First-principles data

As4 Ba3 In2 (space group C2/m, No. 12) by HSE06 hybrid DFT → calculated E_g^dir 0.683 eV
BeZn5O6 (space group P31m) by r2SCAN meta-GGA → directional harmonic mean hole mass ⟨1/m_h*⟩⁻¹ 0.807 mₑ, highest Gamma-point phonon wavenumber of the calculated cell 706.1 cm⁻¹, excess enthalpy over a mechanical mixture of P63mc BeO and P63mc ZnO 26.42 meV per atom
In1 P1 Se1 Sn1 (space group P3m1, No. 156) by rev-vdW-DF2 → lowest zone-centre optic mode frequency (negative when imaginary) 42.43 cm⁻¹
Hf2Zr4Ga3N3 (space group P1) by r2SCAN meta-GGA → E_form -1.23 eV per atom
Nb6Mo5W (space group Imm2) by DFT (PBEsol) → V/N 16.3 Å³/atom
Mg1 O5 Ti2 (space group Cmcm, No. 63) by DFT (PBEsol) → lowest zone-centre optic mode frequency (negative when imaginary) 85.77 cm⁻¹, ε_∞ (isotropic average) 3.776, orientationally averaged refractive index in the long-wavelength limit 1.943; vs measured: refractive index = 2.19 (at 589 nm, middle principal value)
I3 Te1 (space group Cm, No. 8) by optB88-vdW (remark: without LO-TO splitting) → ω_max(Γ) 173 cm⁻¹
NiWO4 (space group P2/c), -3% biaxial strain in the (100) plane by DFT (PBEsol) (remark: not the ground state) → maximum spin magnetic moment on a single atom 1.516 μ_B, strain energy per atom 16.90 meV per atom, average of the two in-plane principal stresses (tension taken as positive) -8.718 GPa; vs measured: NiWO4 (P2/c): ordered moment = 2.25 μB (for Ni, by neutron diffraction, on a single crystal)
Al1 Br3 Cs2 F3 Na1 (space group Fmm2, No. 42) by r²SCAN+D3(BJ) → electron band mass 0.47 mₑ
Ga2B4As3Sb3 (space group P3m1) by MACE-MPA-0 (machine-learned potential) (remark: without LO-TO splitting) → ω_max(Γ) 475 cm⁻¹
Al6 Cu1 Ir1 (space group P4/mmm, No. 123) by MACE-MPA-0 (machine-learned potential) → V/N 14.5 Å³/atom
C4 Nb1 Ti3 (space group Pmmm, No. 47) by DFT (PBEsol) → bulk modulus B 282 GPa
Nb2 Ta1 (space group C2/m, No. 12), +1% uniaxial strain along [100] by HSE06 hybrid DFT → density of states within about 0.2 eV of the Fermi energy 1.201 states/eV per atom, average band velocity magnitude at E_F 5.388 10⁵ m/s
Cs3Au2Br (space group Immm), at 2 GPa by HSE06 hybrid DFT (remark: without LO-TO splitting) → ω_max(Γ) 95 cm⁻¹
Pb5C2Ge2Sn (space group R3m) by DFT-LDA (remark: doubtful: it includes the strain energy of another functional's geometry) → E_form 0.87 eV per atom
ordered In0.5GaAl0.5NSb (space group Pm, No. 6) by PET-MAD-S 1.6 (machine-learned potential) → lowest zone-centre optic mode frequency (negative when imaginary) 42.12 cm⁻¹
Be1 Na1 P1 (space group P63/mmc, No. 194) by HSE06 hybrid DFT → calculated E_gap 2.15 eV
Ca1 F6 V1 Zn1 (space group P312, No. 149), +1.2% biaxial strain in the (0001) plane by CAM-B3LYP → lowest zone-centre optic mode frequency (negative when imaginary) 123.8 cm⁻¹
In1 N4 Sc2 Y1 (space group C2/m, No. 12) by HSE06 hybrid DFT → calculated E_gap 1.98 eV
Au1 In3 Sb4 (space group I-42m, No. 121), on the lattice of In3GaSb4 by SCAN → density of states within about 0.2 eV of the Fermi energy 0.562 states/eV per atom
Ba1 H1 N1 Sr1 (space group R3m, No. 160) by TPSS → E_form -0.62 eV per atom
Pd1 Pt1 Sb2 Sr2 (space group Pc, No. 7) by r2SCAN meta-GGA → calculated E_gap 0.00 eV
Ca6 S5 (space group C2/m, No. 12) by optB88-vdW (remark: doubtful) → electron band mass 0.63 mₑ
Pb1 Se3 Te1 Zn3 (space group Pm, No. 6) by AM05 → V/N 26.7 Å³/atom
NiPt3 (space group Pmmm) by EAM (force field) → V/N 13.9 Å³/atom
Cu1 Pt2 W1 (space group P4/mmm, No. 123) by EAM (force field) → arithmetic mean of the Voigt and Reuss shear moduli 47.90 GPa, Young's modulus (Voigt–Reuss–Hill average) 132.4 GPa, elastic stiffness constant C11 291.2 GPa, elastic stiffness constant C12 104.3 GPa, elastic stiffness constant C13 170.7 GPa, elastic stiffness constant C33 216.4 GPa
alpha-MgCl2 (space group R-3m, No. 166) by rVV10 → lowest zone-centre optic mode frequency (negative when imaginary) 155.8 cm⁻¹
Na1 Rh1 Se2 (space group R-3m, No. 166) by HSE06 hybrid DFT → calculated E_g^dir 1.859 eV
CaCu4P2 (space group R-3m) by MACE-MPA-0 (machine-learned potential) → arithmetic mean of the Voigt and Reuss shear moduli 36.72 GPa, Young's modulus (Voigt–Reuss–Hill average) 97.97 GPa, elastic stiffness constant C11 178.9 GPa, elastic stiffness constant C12 91.75 GPa, elastic stiffness constant C13 46.56 GPa, elastic stiffness constant C33 166.5 GPa
ordered Sc0.5In0.25Al0.25N (space group P2/m, No. 10) by DFT-LDA → calculated E_gap 1.31 eV
Mg1 Pb5 S1 Se5 (space group P2/m, No. 10), +4.5% biaxial strain in the (001) plane, other dimensions held by r2SCAN meta-GGA (remark: without LO-TO splitting) → ω_max(Γ) 210 cm⁻¹
ordered InP0.25As0.25Sb0.5 (space group Pmm2, No. 25) by r2SCAN meta-GGA → length of lattice vector a 4.448 Å, b-axis lattice constant 4.448 Å, c-axis lattice parameter 12.52 Å, mass density 5.422 g/cm3, average nearest-neighbor distance 2.698 Å